First-principles data

Crystal & Symmetry & Case & Functional & Remark & Result & lab value \\
\hline
orthorhombic niobium carbide (Nb3C2) & Fddd, #70 & - & r²SCAN & - & principal plasma energy ratio ħω_p,mid/ħω_p,max 0.84; flat-surface solar absorptance 45 %; visible light transmittance of a film 200 nm thick 0.00 %; −ε′/ε″ (555 nm) 0.00; 555 nm reflectivity 52 %; polarization-dependent reflectance difference (555 nm) 5 points & - \\
tetragonal W3Mn2 intermetallic & P4/mmm, #123 & - & r²SCAN & - & magnetization M 0.58 Bohr magnetons per atom & - \\
ScSbS3 & P21/m & - & MPB, on r2SCAN+rVV10 with the gap of HSE06 & - & minimum waveguide pitch (two guides, λ = 1550 nm) 1185 nm & - \\
rock-salt ThAs & - & no spin & r²SCAN & - & density 9.39 g cm⁻³; cohesive energy per atom 5.99 eV atom⁻¹; N(EF) 0.648 per eV per atom & - \\
orthorhombic Sc3IrZn2 intermetallic & Cmmm, #65 & (131) surface & r²SCAN & - & workfunction 3.82 eV & - \\
orthorhombic cobalt rhodium arsenide (CoRhAs) & Pnma, #62 & - & r²SCAN & - & magnetization M 0.28 Bohr magnetons per atom & - \\
Ruddlesden-Popper Ba2SnO4 & I4/mmm & gap: HSE06, wavelength: 589, thickness: 500 & r2SCAN with independent particles and HSE06's gap, at long wavelengths & - & independent-particle refractive index in the long-wavelength limit 1.943; independent-particle birefringence Δn in the long-wavelength limit 0.039 & - \\
monoclinic lead copper oxide (PbCu2O2) & C2/c, #15 & - & DD-RSH-CAM with spin-orbit coupling & - & computed VBM–CBM gap 1.67 eV & band gap = 1.7 eV (powder, optical measurement) \\
stannite-type Cu2HgSiTe4(101) slab & - & - & r2SCAN+rVV10 & - & surface energy per unit area 0.49 J m-2 & - \\
orthorhombic BeSiN2 & Pna21 & (320) surface & r2SCAN+rVV10 & may be polar & surface energy per unit area 3.05 J m-2 & - \\
V12CrSi3 & Pmmm & (122) surface & r²SCAN & - & workfunction 3.96 eV & - \\
rhombohedral scandium indium sulfide (ScIn2S4) & R-3m, #166 & - & r2SCAN+rVV10 & - & G-modulus 10 GPa; Young modulus 27 GPa & - \\
tetragonal ordered Cd0.25Zn0.75S & I-42m, #121 & temperature: 300, mass of: Cd, mass: 65.4 & Boltzmann equation in r2SCAN, with Cd's mass set to 65.4 & - & share of κ_lat due to interband phonon tunnelling at 300 K (r2SCAN, Boltzmann equation, mass substitution on one element) 1.04 %; four-phonon scattering fraction for heat-carrying modes at 300 K from the Boltzmann transport equation with r2SCAN and an altered atomic mass for one element 20.0 %; phonon mean free path at 50% cumulative lattice thermal conductivity at 300 K (BTE, r2SCAN, one element's mass changed) 249.8 nm; κph,a (300 K, r2SCAN BTE, modified mass for one atomic species) 20.93 W/m·K; κl,b (300 K, BTE, r2SCAN, mass substitution on one element) 20.93 W/m·K; r²SCAN Boltzmann transport lattice thermal conductivity κ_lat along c at 300 K with an artificial mass for one element 20.39 W/m·K & - \\
orthorhombic ordered Sn0.75Ge0.25O2 & Immm, #71 & - & HSE06 & - & computed minimum vertical gap between the valence and conduction bands 2.95 eV & - \\
BaSn3O4 & P-62c & - & HSE06 & - & computed VBM–CBM gap 2.58 eV & - \\
monoclinic BeGeAsP & Cc, #9 & - & r²SCAN & - & κph,a (300 K, r2SCAN BTE) 47.30 W/m·K; lattice thermal conductivity along the b axis at 300 K (BTE, r2SCAN) 46.65 W/m·K; lattice thermal conductivity along the c axis at 300 K (BTE, r2SCAN) 50.25 W/m·K; κ-weighted median phonon MFP (r2SCAN, BTE, 300 K) 408.2 nm; r2SCAN-BTE orientationally averaged lattice thermal conductivity at 300 K in the isotopically pure limit 51.90 W/m·K; 4-phonon to total scattering rate ratio for heat-carrying modes (phonon BTE, r2SCAN, 300 K) 5.0 % & - \\
orthorhombic ordered In0.5Al0.5N & Pna2_1, #33 & - & Boltzmann equation in r2SCAN & - & fraction of the phonon thermal conductivity carried by interband tunneling at 300 K (r2SCAN BTE) 0.20 %; κL,max/κL,min at 300 K (r2SCAN, BTE) 1.08; lattice thermal conductivity along the least conductive direction at 300 K (BTE, r2SCAN) 49.74 W/m·K; average frequency-normalised phonon linewidth at 300 K (Boltzmann transport, r2SCAN) 0.41 %; isotropic average of the lattice thermal conductivity at 300 K at the r2SCAN level 52.1 W/m·K & - \\
monoclinic Fe8In2Sn intermetallic & C2/m, #12 & - & r2SCAN+DMFT at 600 K with a fixed double counting, paramagnetic, with an assumed rate for phonons & - & ρ(T = 600 K) calculated within DMFT 162 uOhm cm; thermopower S (DMFT, PM phase, 600 K) -2 uV/K & - \\
rhombohedral bismuth scandium telluride (BiScTe3) & R3m, #160 & - & rev-vdW-DF2 & - & volume 32.0 Å³/atom & - \\
tetragonal zirconium tungsten silicide (Zr2WSi2) & P4/mbm, #127 & - & the Boltzmann equation for a metal (on r2SCAN's electron-phonon coupling, with PBEsol's spin-orbit correction) & - & conduction-electron mean free path at 300 K calculated with r2SCAN plus any correction for spin-orbit interaction 8.0 nm; phonon contribution to the electrical resistivity at 300 K at the r2SCAN level, with any spin-orbit coupling (SOC) correction included 57.73 uOhm cm; r2SCAN square-wire resistivity ρ (w = 8 nm, T = 300 K, any SOC correction included) 109.4 uOhm cm; electron Drude lifetime τD at T = 300 K from r2SCAN, with spin–orbit correction if any 19.9 fs; ratio of the largest to the smallest principal resistivity 1.22; phonon-limited resistivity along the most conductive direction at 300 K 54.27 uOhm cm & - \\
tetragonal ZnCN2 & I-42d, #122 & - & r2SCAN+rVV10 & - & maximum directional lattice thermal conductivity at 300 K from the Boltzmann transport equation with r2SCAN 6.23 W/m·K & - \\
cubic barium oxide (Ba4O3) & Pm-3m, #221 & (211) surface & r2SCAN+rVV10 & - & workfunction 2.58 eV & - \\
tetragonal nickel silicide (Ni8Si) & I4/mmm, #139 & (211) surface & r²SCAN & - & surface energy per unit area 2.38 J m-2 & - \\
rhombohedral Ho2CCl2 & R-3m, #166 & - & HSE06+D3 & 4f moments left out & magnetization M 0.00 Bohr magnetons per atom & - \\
V5SiB2 T2 phase & - & wavelength: 350, thickness: 10 & PBEsol & - & CIELAB yellow-blue coordinate b* 0.0; metric chroma (C*) 1; flat-surface solar absorptance 43 %; visible light transmittance of a film 10 nm thick 20 %; bandwidth of hyperbolic dispersion 0.00 eV; polarization-dependent reflectance difference (350 nm) 1 points & - \\
monoclinic FeZrSbO6 & P2_1/c, #14 & - & HSE06 & - & computed VBM–CBM gap 3.91 eV & - \\
monoclinic strontium zirconium telluride (SrZr4Te8) & C2/m, #12 & - & r2SCAN+rVV10 & - & ΔHf -1.18 eV atom⁻¹ & - \\
tetragonal YMg12 intermetallic & I4/mmm, #139 & - & r²SCAN & - & magnetization M 0.00 Bohr magnetons per atom & - \\
hexagonal GeSb4Te7 & - & - & r2SCAN+D4 & - & B0 31 GPa & - \\
hexagonal zirconium chloride (ZrCl2) & P6_3/mmc, #194 & - & PBEsol, with the gap widened to HSE06's & - & ε∞ (scissor-corrected to the HSE06 gap) 8.2; static permittivity εs (HSE06-corrected band gap) 8.4 & - \\
monoclinic ZrSi2O6 & C2/c, #15 & temperature: 300 & Boltzmann equation in PET-MAD, on a structure that the potential relaxed and DFT didn't & - & MLIP-BTE ⟨κ_lat⟩ at 300 K 7.92 W/m·K; maximum directional lattice thermal conductivity κ_lat at T = 300 K (BTE with MLIP force constants) 11.14 W/m·K; LTC in the most thermally resistive direction at 300 K from the phonon Boltzmann equation with MLIP force constants 5.82 W/m·K; κL,max/κL,min at 300 K (MLIP, BTE) 1.91; directionally averaged lattice thermal conductivity κL of the isotopically pure crystal at 300 K from the phonon BTE with an ML potential 7.98 W/m·K; average fractional linewidth Γ/ω at T = 300 K from the phonon BTE with an ML potential 1.34 % & - \\
monoclinic LaCuTeS & P2_1/c, #14 & - & HSE06 with spin-orbit coupling where it matters, at 300 K & - & m*_DOS,h (HSE06) 0.39 m0; electron density-of-states effective mass (HSE06) 0.52 m0 & - \\